First-principles data

AlRu2Nb (space group Fm-3m, No. 225), pressure: 3 GPa by PET-OMAD-S (machine-learned potential) => atomic volume 14.2 A^3/atom; vs measured: AlRu2Nb (Fm-3m) at ambient pressure: volume 14.43 Å³/atom (diffraction)
Al2WTi3C2 (space group P3m1, No. 156) by PBEsol => atomic volume 13.4 A^3/atom
Nb2CuRu (space group P4/mmm, No. 123) by r2SCAN => ΘD (elastic) 306.0 K
CaZn2P2 (space group P-3m1) by r2SCAN+D3(BJ) => atomic volume 18.6 A^3/atom; vs measured: volume 19.31 Å³/atom (diffraction)
strontium digallide (space group P6/mmm, No. 191) by PW91 => calculated energy gap 0.00 eV
CdV3N (space group Pm-3m, No. 221) by PBEsol => free-carrier plasma energy averaged over all directions 3.471 eV, product of resistivity and electron mean free path, averaged over directions 8.308 10⁻¹⁶ Ω m², νH 0.389, longitudinal wave speed cL in a polycrystal 6.141 km/s, vt (polycrystal) 2.619 km/s, ΘD (elastic) 380.3 K
AlRu2Ti3 (space group P4/mmm, No. 123) by PBEsol => resistivity ρ at 300 K 53.8 μΩ·cm
W2Nb2C3 (space group I4/mmm, No. 139) by SevenNet-0 (machine-learned potential) => wavenumber of the lowest-lying optical phonon at the Brillouin zone centre (negative if imaginary) -55.04 cm⁻¹
AlBNP (space group P3m1, No. 156) by HSE06 => calculated energy gap 2.03 eV
Au2Bi (space group Fd-3m) by PET-OMAD-S (machine-learned potential) => atomic volume 20.8 A^3/atom; vs measured: volume 20.87 Å³/atom (diffraction)
cesium hexachlorogermanate (space group Fm-3m, No. 225) by LDA => formation energy per atom -1.68 eV per atom; vs measured: formation enthalpy -1451 kJ/mol (single crystal, 298 K)
SnMg2SSe2 (space group I4mm, No. 107) by PET-OMat-S (machine-learned potential) => formation energy per atom -0.92 eV per atom
HgGa2Se4 (space group I-4), on the lattice of HgGa2S4 by r2SCAN+D3(BJ) => average electron effective mass 0.15 m_e
hexagonal WC (space group P-6m2) by PBE => ρ0 × λ (∥ c) 29.90 10⁻¹⁶ Ω m²
wurtzite BP (space group P63mc), -2.4% biaxial strain in the (11-20) plane by PBEsol => strain component in the direction normal to (11-20) 0.626 %
diyttrium carbide (space group R-3m, No. 166), -2% isotropic strain within the (0001) plane by PBEsol => resistivity–mean free path product in the basal plane 13.77 10⁻¹⁶ Ω m², ρ0 × λ (∥ c) 28.95 10⁻¹⁶ Ω m², strain energy per atom 10.69 meV atom⁻¹, direction-averaged in-plane stress σip (positive for tension) -3.993 GPa